First-principles data

| Compound | Symmetry | Case | experimental value | Theory | Remark | Result |
|---|---|---|---|---|---|---|
| Zr4P3N | No. 221 | - | - | DFT-PBEsol | - | bulk modulus B 162 GPa |
| zinc-blende MgSe | F-43m | +2.25% biaxial strain in the (111) plane, other dimensions held | unstrained MgSe (zinc blende, F-43m): band gap 4.05 eV (300 K) | GW (G0W0 from HSE06) | - | calculated electronic band gap 4.3 eV |
| SnSiGe2 | No. 115 | - | - | DFT-HSE06 | - | calculated direct gap E_g,dir 0.726 eV |
| 3R-MoSSe | - | ε_biax = -0.75% in the (0001) plane | - | PBEsol on HSE06 bands + spin-orbit coupling | doubtful | 300 K electron mobility averaged over x, y and z 174.5 cm²/Vs; average electron mobility in the strained plane at 300 K 170.9 cm²/Vs |
| LuInB2O6 | No. 148 | - | - | DFT-PBEsol | - | longitudinal sound velocity v_l (polycrystalline) 6.374 km s⁻¹; polycrystalline transverse sound velocity 3.333 km s⁻¹; elastic Debye temperature θ_D 501.0 K |
| Cs2AgRhCl6 | No. 164 | - | - | PET-OMAD-S (machine-learned potential) | - | bulk modulus B 9 GPa |
| wurtzite gallium mononitride | No. 186 | - | band gap 3.4 eV (wurtzite, optical) | GW (G0W0 from r2SCAN) | - | calculated electronic band gap 3.2 eV |
| Fe2Ni4MgHgN2 | No. 139 | - | - | DFT (LDA) | doubtful: it includes the strain energy of another functional's geometry | formation enthalpy -0.2 eV atom⁻¹ |
| CdZn3Se2Te2 | No. 6 | - | - | WC | - | calculated electronic band gap 0.4 eV |
| InGaNSb | No. 6 | lattice fixed to that of InGaNAs | - | DFT-HSE06 | - | DOS near E_F (about ±0.2 eV) 0.229 states/eV per atom |
| Sr2Sc2O5 | No. 123 | - | - | BLYP | - | C44 41.57 GPa |
| IrNiCu | No. 156 | lattice fixed to that of CoNiCu | - | optB88-vdW | - | total magnetic moment per atom 0.2 Bohr magnetons per atom |
| RaS2 | C2/c | +1.6% biaxial strain in the (001) plane, other dimensions held | - | DFT-r2SCAN | - | strain energy per atom 3.669 meV per atom; avg. in-plane stress (+ = tension) 1.107 GPa |
| PdTeSe | No. 14 | -0.8% [010] uniaxial strain | - | r2SCAN+rVV10 | - | a 6.882 Å; b lattice parameter 6.207 Å; unit-cell edge length c 6.389 Å; D_calc 7.621 g cm⁻³; avg. NN distance r_NN 2.542 Å; shortest Se nearest-neighbour distance 2.383 Å |
| LaCoAl5 | No. 123 | - | - | MACE-MPA-0 (machine-learned potential) | - | C44 62.30 GPa; Poisson's ratio (Voigt–Reuss–Hill average) 0.206; longitudinal sound velocity v_l (polycrystalline) 6.402 km s⁻¹; polycrystalline transverse sound velocity 3.894 km s⁻¹; elastic Debye temperature θ_D 485.4 K |
| LaCuZnGa2 | No. 119 | - | - | AM05 | without LO-TO splitting | ω_max(Γ) 232 cm^-1 |
| CdZnS2 | R3m | +4.5% shear strain between [0001] and [11-20] | - | HISS | - | calculated direct gap E_g,dir 2.891 eV; strain energy per atom 3.043 meV per atom; shear stress 0.975 GPa |
| Cu2NiSiO4 | No. 10 | +1.6% [001] uniaxial strain | - | HLE17 | - | total magnetic moment per atom 0.2 Bohr magnetons per atom |
| Cs2TeBr4I2 | No. 12 | - | - | DFT-PBEsol | doubtful: it relaxed to a cell whose proportions differ from the given one's by over 8% | formation enthalpy -1.2 eV atom⁻¹ |
| Ti2PdSi2 | P4/mbm | - | - | DFT (LDA) | - | DOS near E_F (about ±0.2 eV) 0.533 states/eV per atom |
| Ba2BiSbO6 | R-3 | at 2 GPa | Ba2BiSbO6 (R-3) at ambient pressure: volume 15.66 Å³/atom (diffraction) | DFT-PBEsol | - | mean atomic volume 15 Å3/atom |
| Ta2Sn | No. 139 | - | - | DFT-r2SCAN | - | lowest ω_opt(Γ) (< 0 if imaginary) 154.1 cm^-1 |
| Ni3Sn | No. 194 | -1.2% [1-100] uniaxial strain | - | DFT (LDA) | - | DOS near E_F (about ±0.2 eV) 0.593 states/eV per atom |
| rhombohedral divanadium trioxide | - | - | - | PET-OMat-S (machine-learned potential) | doubtful: it relaxed to a cell whose proportions differ from the given one's by over 8%; without LO-TO splitting | ω_max(Γ) 659 cm^-1 |